Calculated properties

PBEsol gives Mn2Fe3Co5 (P4/mmm, #123) (at 6 GPa) an average volume per atom of 10 Å³/atom.
r²SCAN predicts that SnSiGeO6 (P1, #1) (+2.4% biaxial strain in the (010) plane) has a d_max from Si to its first coordination shell of 1.636 angstrom and a strain perpendicular to the (010) plane of -2.369 %.
TM predicts that Zr3PtPdNiGa3 (P-62m, #189) has a DOS near EF (about ±0.4 eV) of 0.426 states/eV per atom.
SevenNet-l3i5 (machine-learned potential) predicts that Cu4InGaAl2S8 (Amm2, #38) (+2% uniaxial strain along [100], other dimensions held) has an elastic strain energy of 2.967 meV/atom and an applied uniaxial stress (σ > 0 for tension) of 2.413 GPa.
PBEsol gives TiOF (P41212) (on the lattice of VOF) a highest spin magnetic moment among all atomic sites of 0.701 μ_B.
HSE06 predicts that Zr3TiTa2Ge4 (Amm2, #38) has a DOS near EF (about ±0.2 eV) of 0.316 states/eV per atom.
r2SCAN+rVV10 gives ZrNbI6 (P-31m, #162) (remark: doubtful: a missing or small moment may come from starting with too little spin, or none) a DOS near EF (about ±0.2 eV) of 0.919 states/eV per atom.
TM gives CaIr2In9 (P6/mmm, #191) (remark: doubtful: it includes the strain energy of another functional's geometry) a formation energy from the elements of -0.2 eV atom⁻¹.
r²SCAN predicts that Au4ZrS4 (I-42m) (remark: doubtful: the gap is so narrow that the bands may be crossed or inverted) has a calculated energy band gap of 0.1 eV.
r²SCAN predicts that Mg7CuO8 (P4/mmm, #123) has an average volume per atom of 9 Å³/atom.
Experiment gives MnCoGe (hexagonal Ni2In-type, P63/mmc) a saturation moment per atom of 0.9267 μB (literature measurement). HISS gives MnCoGe (P63/mmc, #194) (-2.25% uniaxial strain along [11-20], other dimensions held) a magnetic moment per atom of 1.5 μB per atom.
LDA (VWN) gives UFe2Si2 (I4/mmm, #139) (+2.25% biaxial strain in the (001) plane, other dimensions held) a magnetic moment per atom of 0.0 μB per atom.
PBEsol gives Co6Fe3Al2In (Immm, #71) (-2.25% uniaxial strain along [100]) a lattice constant a of 3.939 angstrom, a length of lattice vector b of 5.844 angstrom, a unit cell dimension c of 12.07 angstrom, a crystal density of 8.245 g/cm3, a mean NN distance of 2.416 angstrom and a smallest first-neighbour distance of indium of 2.518 angstrom.
LDA gives FePt4PdSb (P4/mmm) a DOS near EF (about ±0.4 eV) of 0.613 states/eV per atom and a highest spin magnetic moment among all atomic sites of 3.294 μ_B.
HSE06 gives Ti2Ag3 (I4/mmm, #139) a lowest zone-centre optic mode frequency (negative when imaginary) of 96.34 cm⁻¹.
HSE06 predicts that InB2NAs2 (P3m1, #156) has a DOS near EF (about ±0.4 eV) of 0.143 states/eV per atom.
rev-vdW-DF2 gives NbSn3S3Se5 (Pm) a crystal density of 5.213 g/cm3, a mean NN distance of 2.605 angstrom, a lattice constant a of 6.053 angstrom, a length of lattice vector b of 3.726 angstrom, a unit cell dimension c of 13.28 angstrom and a lattice angle β of the conventional cell of 91.57 deg.
PBEsol gives In2GaPAs2 (I-4m2, #119) an elastic tensor component C44 of 42.76 GPa, a νH of 0.279, an estimated Vickers hardness (empirical correlation) of 4.916 GPa, a longitudinal acoustic velocity (polycrystalline average) of 4.506 km s⁻¹, an isotropic aggregate VS of 2.494 km s⁻¹ and a θD^el of 281.4 K.
EV93 predicts that Sr2VPtO6 (Fm-3m, #225) has a 589 nm reflectivity of 43.90 %, an index of refraction at 589 nm of 2.618, an extinction coefficient at 589 nm of 2.362, an index of refraction at 193 nm of 1.591 and an extinction coefficient at 193 nm of 0.887.
MACE-MPA-0 (machine-learned potential) gives LaCoAs (I41md, #109) a formation energy from the elements of -0.9 eV atom⁻¹.
rVV10 gives carbon ditelluride (CTe2) (Pbcn, #60) (at 0.5 GPa) a direction-averaged hole mass mh (harmonic mean) of 0.253 m_0.
LDA gives Bi3SbS3 (P21/m, #11) (+2% biaxial strain in the (100) plane) a CBM effective mass of 0.18 m_0.
HSE12s predicts that Nb2Rh2GaBi (I-42d, #122) has a calculated direct band gap of 1.069 eV, a direction-averaged hole mass mh (harmonic mean) of 0.567 m_0, a shear modulus (VRH average) of 70.09 GPa, an isotropic Young's modulus in the Voigt–Reuss–Hill (VRH) scheme of 185.4 GPa, an elastic tensor component C11 of 257.4 GPa and an elastic tensor component C12 of 135.0 GPa.
r²SCAN predicts that LaWO4 (Cmmm, #65) has a crystal density of 7.409 g/cm3, a mean NN distance of 2.025 angstrom, a lattice constant a of 7.165 angstrom, a length of lattice vector b of 7.196 angstrom, a unit cell dimension c of 3.362 angstrom and an avg. NN distance at the La site (6 neighbors) of 2.397 angstrom.